First-principles data

[optB86b-vdW] m-HfO2, (100) in-plane biaxial strain of -0.5%: theoretical lowest direct bandgap = 4.000 eV [observed: unstrained HfO2 (monoclinic, P21/c): smallest direct gap = 5.61 eV (powder, 300 K, diffuse reflectance)]
[revPBE] CuCl (space group P63mc, no. 186), at the lattice parameters of CuBr: theoretical lowest direct bandgap = 0.426 eV [observed: unstrained CuCl (F-43m): band gap = 3.4 eV (4 K)]
[PBE0@PBE] Ga2AsN (space group Cm, no. 8): theoretical lowest direct bandgap = 1.835 eV
[PBE0@PBE] monoclinic AlGaO3: theoretical lowest direct bandgap = 5.761 eV [observed: AlGaO3 (alloy, R-3c): band gap = 6.45 eV (film, XPS energy-loss onset)]
[PBE0@PBE] NbTaO5 (space group P21/m, no. 11), -4.5% (001) biaxial strain, out-of-plane dimension fixed: theoretical lowest direct bandgap = 4.896 eV
[PBEsol0] GaN, at the lattice parameters of AlN: theoretical lowest direct bandgap = 4.430 eV [observed: unstrained GaN (2H, P63mc): band gap = 3.4 eV]
[GW (G0W0@PBE)] PtK2C2 (space group P-3m1, no. 164): theoretical lowest direct bandgap = 1.623 eV
[DFT (PBE)] GaInO3 (space group Cm, no. 8), (001) in-plane biaxial strain of +1.2%: theoretical lowest direct bandgap = 1.370 eV [observed: unstrained GaInO3 (β-Ga2O3 type, C2/m): band gap = 3.3 eV (approximate)]
[PBE0@PBE] HfSn2GeO8 (space group Pmmm), -1.6% biaxial strain in the (100) plane: theoretical lowest direct bandgap = 3.919 eV
[HSE06 hybrid DFT] GeBiSb3Se7 (space group P3m1, no. 156) (remark: doubtful: the step to a band edge, which was taken from another method's bands, may not hold here): theoretical lowest direct bandgap = 0.291 eV
[GW (G0W0@PBE)] ordered Sn0.5Si0.5O2 (space group Cmmm, no. 65): theoretical lowest direct bandgap = 3.689 eV
[GW (G0W0@PBE)] β-MgCl2: theoretical lowest direct bandgap = 8.172 eV [observed: MgCl2 (R-3m): band gap = 7.5 eV (estimated from Cl K X-ray emission and absorption spectra)]
[DFT (PBEsol)] WMoS3Se (space group P3m1, no. 156): theoretical lowest direct bandgap = 1.660 eV
[HSE06 hybrid DFT] cinnabar-type HgTe, P = 3 GPa: theoretical lowest direct bandgap = 1.059 eV [observed: HgTe (F-43m) at ambient pressure: band gap = 0 eV (a semimetal, at an unstated temperature)]
[r2SCAN meta-GGA] CaS2 (space group I4/mmm, no. 139): theoretical lowest direct bandgap = 1.820 eV
[HSE06@PBE] SnSi5Ge6 (space group Cm, no. 8), +1.2% strain applied along the [100] axis: theoretical lowest direct bandgap = 0.896 eV
[HSE06@PBE] TeO2 (space group P43212), -1.6% biaxial strain in the (001) plane: theoretical lowest direct bandgap = 4.061 eV [observed: unstrained TeO2 (alpha-TeO2 (paratellurite), P41212): smallest direct gap = 3.79 eV (powder, diffuse reflectance spectroscopy)]
[PBE0@PBE] ordered In0.5Al0.5Sb (space group R3m, no. 160), -3% strain applied along the [0001] axis: theoretical lowest direct bandgap = 1.386 eV
[r2SCAN meta-GGA] ZrSiO4 (space group F-43m), at 5 GPa: theoretical lowest direct bandgap = 5.476 eV
[GW (G0W0@LDA)] tetragonal TiPbO3 (space group P4mm, no. 99), +0.75% strain applied along the [110] axis: theoretical lowest direct bandgap = 4.411 eV
[GW (G0W0@PBE)] ordered Hf0.75Ti0.25O2 (space group P-4m2, no. 115): theoretical lowest direct bandgap = 4.037 eV
[rSCAN] InScYN3 (space group Imm2, no. 44): theoretical lowest direct bandgap = 1.970 eV
[DFT-LDA] MoSeTe (space group R3m, no. 160), sheared by +4.5% between the [1-100] and [0001] axes: theoretical lowest direct bandgap = 1.341 eV
[HSE06 hybrid DFT] CuLiS (space group F-43m, no. 216), P = 4 GPa: theoretical lowest direct bandgap = 2.574 eV
[PBE0@PBE] KCl, -3.6% (001) biaxial strain, out-of-plane dimension fixed: theoretical lowest direct bandgap = 7.345 eV [observed: unstrained KCl (rock-salt, Fm-3m): band gap = 8.5 eV (approximate)]
[HSE06 hybrid DFT] ZrHfN2Br2, nanosheet, +6% in-plane uniaxial strain perpendicular to the shortest lattice vector: theoretical lowest direct bandgap = 3.240 eV
[PBE0] γ-Ge3N4: theoretical lowest direct bandgap = 3.936 eV
[r²SCAN0] GeSi2O6 (space group C2, no. 5): theoretical lowest direct bandgap = 7.846 eV
[GW (G0W0@PBE)] cubic ZrSrO3 (space group Pm-3m, no. 221): theoretical lowest direct bandgap = 5.306 eV
[DFT (PBEsol)] O3-RhNaO2, (0001) in-plane biaxial strain of +3%: theoretical lowest direct bandgap = 1.388 eV [observed: unstrained RhNaO2 (R-3m): band gap = 1.8 eV (298 K, UV-vis diffuse reflectance)]
[PBE0@PBE] BiSrO2I (space group Cmcm, no. 63), (010) in-plane biaxial strain of -0.5%: theoretical lowest direct bandgap = 5.028 eV
[rev-vdW-DF2] W4SSe7 (space group P3m1), +2% biaxial strain in the (0001) plane: theoretical lowest direct bandgap = 0.895 eV